| crystal | symmetry | system | method | result | lab value |
|---|---|---|---|---|---|
| TiN | - | +1.2% equibiaxial strain in (111) | LAK | volume per atom 9.9 Å³ per atom | unstrained TiN (Fm-3m): volume = 9.51 Å³/atom (diffraction) |
| triclinic AlPS<sub>2</sub>Se<sub>2</sub> | P1 | - | HSE06 | theoretical E<sub>g</sub> (direct) 3.211 eV; directional harmonic mean hole mass ⟨1/m<sub>h</sub>*⟩⁻¹ 0.953 m_e | - |
| monoclinic MgPbSn<sub>2</sub>Te<sub>4</sub> | P2/m | - | HSE06 | volume per atom 31.4 Å³ per atom | - |
| cubic LiAgTe | F-43m | - | HSE06 | theoretical VBM–CBM gap 0.94 eV | - |
| tetragonal TiCd<sub>2</sub> | P4/nmm | - | PET-MAD-S 1.6 (machine-learned potential) | lowest zone-centre optic mode frequency (negative when imaginary) 39.95 cm^-1 | - |
| HfZrNiSi3 | Amm2 | - | LDA | electronic DOS in a window of about ±0.2 eV centered on the Fermi energy 0.592 states/eV per atom | - |
| orthorhombic ordered AlP<sub>0.5</sub>Sb<sub>0.5</sub> | Pmc2<sub>1</sub> | -0.5% equibiaxial strain in (001) | PBE0 | theoretical VBM–CBM gap 2.12 eV | - |
| VRuCo2 | P4/mmm | - | PBEsol | ΔH<sub>f</sub> -0.17 eV atom⁻¹ | - |